crystal & symmetry & system & functional & remark & result & lab value \\
\hline
Ga5P4As & #44 & - & DFT-PBE & - & CBM effective mass 0.08 m₀ & - \\
GaAlSb2 & #156 & neutral Ga-on-Sb antisite defect (GaSb) (next to 3 Al and 1 Ga), 36-atom cell & DFT-PBEsol & - & average outward displacement of the defect's nearest neighbors -0.159 Å; largest displacement magnitude among host-lattice atoms 0.209 Å & - \\
Na2Li2Ta3NbO12 & #146 & - & MACE-MPA-0 (machine-learned potential) & - & incompressibility 101 GPa & - \\
NaLiCO3 & #12 & - & DFT-PBE & - & mean atomic volume 11.5 Å³/atom & NaLiCO3 (P1): volume 10.78 Å³/atom (295 K, diffraction) \\
BaSrO2 & #123 & - & PET-OMAD-S (machine-learned potential) & - & mean atomic volume 19.0 Å³/atom & - \\
W3Pd3Si2Ge & P-6 & - & DFT-r2SCAN & doubtful: it includes the strain energy of another functional's geometry & WPdGe–WPdSi mixing energy (P-62m endmembers as reference) -2.316 meV atom⁻¹ & - \\
Mo & - & (111) film, about 13 Å thick, with In for the outermost Mo & PW91 & - & electronic DOS in a window of about ±0.2 eV centered on the Fermi energy 0.904 states/eV per atom & - \\
Sn8Ge4PbSi3 & #156 & - & DFT-r2SCAN & - & crystallographic density Dx 5.434 g/cc; avg. NN distance rNN 2.599 Å; cell length a 8.650 Å; unit-cell edge length c 7.223 Å; average bond length from Si to its 4 closest atoms 2.555 Å; average bond length from Pb to its 4 closest atoms 2.824 Å & - \\
ZrTiSe3Te & #6 & - & r2SCAN+D3(BJ) & doubtful: two programs disagree under rev-vdW-DF2 & cell length a 6.307 Å & - \\
Li2KAgF4 & #82 & - & PET-MAD-S 1.6 (machine-learned potential) & - & formation energy per atom -2.56 eV per atom & - \\
SnSiC2 & #156 & Al replacing Si (AlSi) (site 1 of 3), 1 in 9 & DFT-PBEsol & - & cell length a 3.333 Å; unit-cell edge length c 16.42 Å; average distance from the dopant site to its 4 nearest neighbors 2.075 Å; per-atom volume change ΔV/V0 0.744 % & - \\
TiWAlC & #164 & neutral vacant W site (VW), 32-atom cell & DFT (LDA) & - & average outward displacement of the defect's nearest neighbors -0.088 Å; largest displacement magnitude among host-lattice atoms 0.091 Å & - \\